Computed values

FeB-type TiSi in Pnma; BLYP; cell length a 6.680 angstrom; b lattice parameter 3.669 angstrom; unit-cell edge length c 5.065 angstrom; vs expt.: a = 6.55, b = 3.64, c = 4.99 Å (published cell of synthetic TiSi, on the paper's own axes)
perovskite potassium trifluorocobaltate(II); B3LYP; cell length a 4.113 angstrom; vs expt.: a = 4.064 Å (cubic, single crystal, 195 K, X-ray Bond technique)